{"compound": "B2Cl3I3", "space_group": "P-6", "method": "r2SCAN+D3(BJ)", "lowest optical phonon frequency at Γ (imaginary shown as negative) [cm^-1]": 30.17}
{"compound": "orthorhombic Cs2HgClBr3", "space_group": "Immm", "system": "+0.5% isotropic strain within the (100) plane", "method": "DFT-PBEsol", "lowest optical phonon frequency at Γ (imaginary shown as negative) [cm^-1]": 28.23, "average electronic part of the relative permittivity": 3.785, "orientationally averaged refractive index in the long-wavelength limit": 1.945}
{"compound": "trigonal ordered BeCd0.5Zn0.5Te2", "space_group": "P3m1", "method": "DFT-r2SCAN", "lowest optical phonon frequency at Γ (imaginary shown as negative) [cm^-1]": 29.38, "average electronic part of the relative permittivity": 7.203, "orientationally averaged refractive index in the long-wavelength limit": 2.684}
{"compound": "hexagonal LiBa2CuP2", "space_group": "P-6m2", "method": "PET-MAD-S 1.6+D3(BJ) (machine-learned potential)", "lowest optical phonon frequency at Γ (imaginary shown as negative) [cm^-1]": 73.41, "mean phonon thermal conductivity κph at a temperature of 300 K [W/m-K]": 1.879, "κL (⊥ c, 300 K) [W/m-K]": 1.641, "c-axis κ_lat at 300 K [W/m-K]": 2.355, "direction-averaged lattice contribution to the thermal conductivity at 300 K with every element isotopically pure [W/m-K]": 1.908}
{"compound": "tetragonal VZnGa2", "space_group": "P4/mmm", "method": "MACE-MPA-0 (machine-learned potential)", "lowest optical phonon frequency at Γ (imaginary shown as negative) [cm^-1]": 130.8}
{"compound": "tetragonal ordered Sn0.3Si0.7", "space_group": "I-4m2", "system": "ε_[110] = +1.5%, uniaxial", "method": "DFT-r2SCAN", "lowest optical phonon frequency at Γ (imaginary shown as negative) [cm^-1]": 39.48}
{"compound": "monoclinic MgSiO3 (magnesium metasilicate)", "space_group": "C2/m", "method": "DFT-PBEsol", "lowest optical phonon frequency at Γ (imaginary shown as negative) [cm^-1]": 150.6, "average electronic part of the relative permittivity": 2.972, "mean phonon thermal conductivity κph at a temperature of 300 K [W/m-K]": 26.26, "direction-averaged lattice contribution to the thermal conductivity at 300 K with every element isotopically pure [W/m-K]": 26.79, "orientationally averaged refractive index in the long-wavelength limit": 1.724, "observed": "MgSiO3 (Pbca): electronic permittivity = 2.66 (along c, 60 K, polarised infrared reflectance); MgSiO3 (clinoenstatite): refractive index = 1.66 (at 589 nm, single listed index); MgSiO3 (enstatite, Pbca): thermal conductivity = 4.5 W/(m K) (298 K, average of literature measurements, mostly 20-35 C)"}
{"compound": "trigonal Hf3SSe2Te3", "space_group": "P3m1", "system": "-3% isotropic strain within the (0001) plane", "method": "r2SCAN+D3(BJ)", "lowest optical phonon frequency at Γ (imaginary shown as negative) [cm^-1]": 17.78}
{"compound": "anatase-type TaNO", "system": "-4.5% isotropic strain within the (001) plane", "method": "DFT-r2SCAN", "lowest optical phonon frequency at Γ (imaginary shown as negative) [cm^-1]": 96.41}
{"compound": "bcc sulphur hexafluoride", "system": "at p = 2 GPa", "method": "DFT (LDA)", "lowest optical phonon frequency at Γ (imaginary shown as negative) [cm^-1]": -72.32}
{"compound": "tetragonal CoNi2Ga3", "space_group": "P4/mmm", "system": "at p = 8 GPa", "method": "DFT-PBEsol", "lowest optical phonon frequency at Γ (imaginary shown as negative) [cm^-1]": 119.7}
{"compound": "monoclinic KLiPdO2", "space_group": "C2/m", "method": "MACE-MPA-0 (machine-learned potential)", "lowest optical phonon frequency at Γ (imaginary shown as negative) [cm^-1]": -75.58}
{"compound": "In4P3Sb", "space_group": "Amm2", "system": "+1.5% biaxial strain in the (100) plane, other dimensions held", "method": "SOGGA", "lowest optical phonon frequency at Γ (imaginary shown as negative) [cm^-1]": 36.57}
{"compound": "hexagonal KAgF2", "space_group": "P6_3/mmc", "method": "DFT-r2SCAN", "lowest optical phonon frequency at Γ (imaginary shown as negative) [cm^-1]": 32.85, "average electronic part of the relative permittivity": 2.553, "orientationally averaged refractive index in the long-wavelength limit": 1.598, "signed birefringence (nε − nω)": -0.033}
{"compound": "tetragonal Sr2Au2CoO2S2", "space_group": "I4/mmm", "method": "DFT-r2SCAN", "lowest optical phonon frequency at Γ (imaginary shown as negative) [cm^-1]": -82.90}
{"compound": "trigonal PbRu2O6", "space_group": "P-31m", "method": "DFT-r2SCAN", "lowest optical phonon frequency at Γ (imaginary shown as negative) [cm^-1]": 50.73}
{"compound": "rhombohedral Nb2NiAl3", "space_group": "R-3m", "method": "DFT-r2SCAN", "lowest optical phonon frequency at Γ (imaginary shown as negative) [cm^-1]": 134.7}
{"compound": "tetragonal Sc3PtNi2", "space_group": "P4/mmm", "method": "MACE-MPA-0 (machine-learned potential)", "lowest optical phonon frequency at Γ (imaginary shown as negative) [cm^-1]": 75.08}
{"compound": "hexagonal AuCuAl2O4", "space_group": "P-6m2", "system": "at p = 4 GPa", "method": "DFT-r2SCAN", "lowest optical phonon frequency at Γ (imaginary shown as negative) [cm^-1]": 68.89}
{"compound": "B35 iron monogermanide", "system": "ε_[1-100] = -2.4%, uniaxial", "method": "DFT-HSE06", "lowest optical phonon frequency at Γ (imaginary shown as negative) [cm^-1]": 95.61}
{"compound": "tetragonal Ga2Se3 (digallium triselenide)", "space_group": "I4_1md", "system": "-1.2% isotropic strain within the (001) plane", "method": "DFT-PBEsol", "lowest optical phonon frequency at Γ (imaginary shown as negative) [cm^-1]": 43.87, "average electronic part of the relative permittivity": 6.356, "orientationally averaged refractive index in the long-wavelength limit": 2.521, "signed birefringence (nε − nω)": -0.093, "observed": "unstrained Ga2Se3 (F-43m): refractive index = 2.7 (Wemple-DiDomenico fit to the index from reflectance below the gap); unstrained Ga2Se3 (phase not stated): electronic permittivity = 8.9"}
{"compound": "tetragonal Cs2PtF4Cl2", "space_group": "I4/mmm", "method": "DFT-PBEsol", "lowest optical phonon frequency at Γ (imaginary shown as negative) [cm^-1]": 26.51, "average electronic part of the relative permittivity": 2.794, "orientationally averaged refractive index in the long-wavelength limit": 1.671, "signed birefringence (nε − nω)": 0.137}
{"compound": "LiInTe2", "space_group": "P-3m1", "system": "+1.5% uniaxial strain along [11-20]", "method": "DFT-HSE06", "lowest optical phonon frequency at Γ (imaginary shown as negative) [cm^-1]": 82.55}
{"compound": "rhombohedral BaIrH6", "space_group": "R-3m", "method": "SevenNet-0 (machine-learned potential)", "lowest optical phonon frequency at Γ (imaginary shown as negative) [cm^-1]": -399.3}
{"compound": "monoclinic Ba2N2Br", "space_group": "C2/c", "system": "ε_[100] = -1.6%, uniaxial", "method": "DFT-PBEsol", "lowest optical phonon frequency at Γ (imaginary shown as negative) [cm^-1]": 63.72}
{"compound": "rhombohedral ordered Cd0.6Hg0.4S", "space_group": "R3m", "system": "ε_[0001] = -1%, uniaxial", "method": "DFT-HSE06", "lowest optical phonon frequency at Γ (imaginary shown as negative) [cm^-1]": 23.75}
{"compound": "hexagonal MoP (molybdenum monophosphide)", "space_group": "P-6m2", "system": "strained +2.25% in shear between [11-20] and [1-100]", "method": "DFT-r2SCAN", "lowest optical phonon frequency at Γ (imaginary shown as negative) [cm^-1]": 397.0, "total EPC strength λ": 0.283, "conduction-electron mean free path at 300 K [nm]": 10.53}
{"compound": "hexagonal YScCO", "space_group": "P6_3mc", "method": "DFT-PBEsol", "lowest optical phonon frequency at Γ (imaginary shown as negative) [cm^-1]": 77.07}
{"compound": "orthorhombic BaTiMnAs2O", "space_group": "Pmmm", "method": "DFT-PBEsol", "lowest optical phonon frequency at Γ (imaginary shown as negative) [cm^-1]": -36.73}
{"compound": "Sc4CSe3", "space_group": "Cmmm", "method": "MACE-MPA-0 (machine-learned potential)", "lowest optical phonon frequency at Γ (imaginary shown as negative) [cm^-1]": 105.1}
{"compound": "orthorhombic Bi2O2Se (bismuth oxyselenide)", "space_group": "Immm", "method": "r2SCAN+D4", "lowest optical phonon frequency at Γ (imaginary shown as negative) [cm^-1]": -67.25, "average electronic part of the relative permittivity": 8.918, "orientationally averaged refractive index in the long-wavelength limit": 2.986, "observed": "Bi2O2Se (I4/mmm): electronic permittivity = 13.3 (single crystal, in the basal plane, infrared reflectivity fit)"}
{"compound": "NbAu5", "space_group": "Cmmm", "method": "DFT-HSE06", "lowest optical phonon frequency at Γ (imaginary shown as negative) [cm^-1]": 57.62}